First-principles data

Ni2 Rb1 Se2 (No. 139) by r2SCAN meta-GGA → volume 21.3 A^3/atom
Ba1 Mg1 Si1 (No. 11) by r2SCAN meta-GGA → volume 28.5 A^3/atom; vs experimental value: Ba1 Mg1 Si1 (P4/nmm): volume 27.88 Å³/atom (diffraction)
Ag1 Ba2 I1 O6 (No. 87) by r2SCAN+rVV10 → volume 15.0 A^3/atom
MgZrS2 (R-3m), no spin by r2SCAN meta-GGA → volume 17.6 A^3/atom
KMgP3O9 (P-6c2) by r2SCAN0 → volume 13.1 A^3/atom; vs experimental value: volume 13.19 Å³/atom (diffraction)
Cs1 Ga1 Te2 (No. 15) by r2SCAN+rVV10 → volume 39.6 A^3/atom
Ir1 Os1 Pa2 (No. 38) by r2SCAN meta-GGA → volume 21.3 A^3/atom
Br2 Ca3 Cr2 O4 (No. 139) by r2SCAN+rVV10 → volume 15.8 A^3/atom
F3 Sn1 (No. 225) by DFT (PBE) → volume 21.3 A^3/atom
Ca2 I2 Pd1 (No. 164) by r2SCAN+rVV10 → volume 33.4 A^3/atom
O12 Po1 Y6 (No. 148) by r2SCAN meta-GGA → volume 13.9 A^3/atom
Cl1 Fe1 H2 O2 (No. 113) by r2SCAN meta-GGA → volume 13.2 A^3/atom
Li2 Mg1 Se4 Si1 (No. 14) by r2SCAN+rVV10 → volume 24.1 A^3/atom
Cu4 Na1 S4 (No. 13) by r2SCAN meta-GGA → volume 18.6 A^3/atom
LiB (lithium monoboride) (No. 194) by r2SCAN meta-GGA → volume 10.8 A^3/atom
Al3 C5 Zr3 (No. 160) by r2SCAN meta-GGA → volume 12.2 A^3/atom
ScF3 (Pm-3m) by PBE0 → volume 16.4 A^3/atom; vs experimental value: volume 16.15 Å³/atom (300 K, diffraction)
C1 P1 V3 (No. 63) by r2SCAN meta-GGA → volume 11.2 A^3/atom
Na3HfF7 (Cm) by HSE06 hybrid DFT → volume 14.0 A^3/atom
MgAu2O4 (P21/c), no spin by r2SCAN meta-GGA → volume 12.2 A^3/atom
B2 K1 Na1 S4 (No. 2) by r2SCAN+rVV10 → volume 20.0 A^3/atom
Fe1 Mn5 Si2 (No. 123) by r2SCAN meta-GGA → volume 11.9 A^3/atom
LiSnN (P63mc) by vdW-DF-cx → volume 15.0 A^3/atom
Ni3 O4 (No. 74) by r2SCAN+U+rVV10 → volume 9.7 A^3/atom